First-principles data

BeGa4MnSe8 (P-4, No. 81)
functional: DFT (r2SCAN)
volume per atom: 24 Å3/atom

BaGa2InMg (I-4m2, No. 119)
functional: DFT (r2SCAN)
volume per atom: 25 Å3/atom

RaS3U (Pnma, No. 62)
functional: r2SCAN+rVV10
volume per atom: 29 Å3/atom

ClK4O12 (Im-3, No. 204)
functional: DFT (r2SCAN)
volume per atom: 17 Å3/atom

La3Zn2In (Cmmm)
functional: DFT (r2SCAN)
volume per atom: 28 Å3/atom

IrLa8Rh2Ru (P2/m, No. 10)
functional: DFT (r2SCAN)
volume per atom: 33 Å3/atom

NaIn2SbO6 (R3)
functional: DFT (r2SCAN)
volume per atom: 13 Å3/atom

CuLa8Sn2 (C2/m, No. 12)
functional: DFT (r2SCAN)
volume per atom: 32 Å3/atom

Ni2PdPtSi2 (P4mm, No. 99)
functional: DFT (r2SCAN)
volume per atom: 13 Å3/atom

Y2Zn3Ga2 (C2/m)
functional: DFT (r2SCAN)
volume per atom: 19 Å3/atom

La4O7S3Si2 (I4_1/amd, No. 141)
functional: DFT (r2SCAN)
volume per atom: 17 Å3/atom
expt.: volume 16.44 Å³/atom (diffraction)

Hf3Zr7 (Immm)
functional: DFT (r2SCAN)
volume per atom: 23 Å3/atom